CsLaMnO4 (No. 129) was studied in PBE+U, where its maximum site-projected spin moment equals 3.150 μ_B. Within DFT-PBEsol, B1 CdO is found to have an average volume per atom of 13 Å³ per atom. Experimentally, it has a volume of 12.95 Å³/atom (diffraction). AgAl2Cu (No. 187) (+3% equibiaxial strain in (10-10)) was studied in EAM (force field), where its average volume per atom equals 16 Å³ per atom. Within DFT-PBE, CdMn2Te4Zn (No. 6) is found to have an a of 7.778 angstrom, a b-axis length of 4.514 angstrom, a cell length c of 7.847 angstrom, a density of 5.110 g/cm³, an average nearest-neighbor distance of 2.731 angstrom and a ∠(a, c) of the conventional cell of 109.7 degrees. B3CoNi2 (No. 38) (+1% equibiaxial strain in (001)) was studied in DFT-PBE, where its a equals 9.053 angstrom, its b-axis length equals 2.960 angstrom, its cell length c equals 7.242 angstrom, its density equals 7.145 g/cm³, its average nearest-neighbor distance equals 1.939 angstrom and its minimum first-shell coordination distance d_min of Co equals 2.091 angstrom. Within DFT (LDA), alpha-N4Si3 (No. 159) is found to have an a of 7.724 angstrom, a cell length c of 5.599 angstrom, a density of 3.221 g/cm³, an average nearest-neighbor distance of 1.721 angstrom and a minimum nearest-neighbour distance for Si of 1.715 angstrom. As measured, it has a = 7.76, c = 5.64 Å (α, powder, X-ray and electron diffraction) and a density of 3.2 g/cm³ (α, ceramic, hot pressed). Within DFT-PBEsol, Ta2O5 (Cmmm) (+0.8% biaxial strain in the (001) plane) is found to have a harmonic average of the effective mass of holes over crystal directions of 2.044 m0. Within DFT-PBEsol, M′-NdO4Ta (+1% equibiaxial strain in (010)) is found to have a net spin moment of 0.5 μB/atom. NbO6Sr2Ti (No. 123) (+1% equibiaxial strain in (001)) was studied in DFT-r2SCAN, where its average volume per atom equals 13 Å³ per atom. B4TaZn (No. 47) (keeping the TaAlB4 lattice) was studied in MACE-MPA-0 (machine-learned potential), where its K0 equals 261 GPa. Rb2BrI (P4/mmm) was studied in GW (G₀W₀@LDA), where its calculated smallest direct gap equals 6.101 eV. Pb6ZnTe7 (R-3m) was studied in DFT-PBEsol (remark: doubtful: the gap is so narrow that the bands may be inverted), where its electron effective mass m* equals 0.13 m0. Within vdW-DF-cx, Fe3Lu2Ru3Si4 (No. 10) is found to have a net spin moment of 0.3 μB/atom. Within WC, ZrTiN2 (P4/mmm) is found to have a DOS near EF (about ±0.2 eV) of 0.404 states/eV per atom and a mean Fermi velocity ⟨vF⟩ of 7.529 10⁵ m/s. Within DFT-r2SCAN, LiNi2Sn (Fm-3m) (-2% biaxial strain in the (110) plane) is found to have a DOS near EF (about ±0.2 eV) of 0.579 states/eV per atom, a mean Fermi velocity ⟨vF⟩ of 5.514 10⁵ m/s, a total energy per atom referenced to zero strain of 7.566 meV/atom and a half-trace of the in-plane stress tensor (compression negative) of -4.752 GPa. Within DFT-HSE06, HfO4Si (No. 12) is found to have a calculated VBM–CBM gap of 5.9 eV. As measured, HfO4Si (amorphous) has a band gap of 6.0 eV.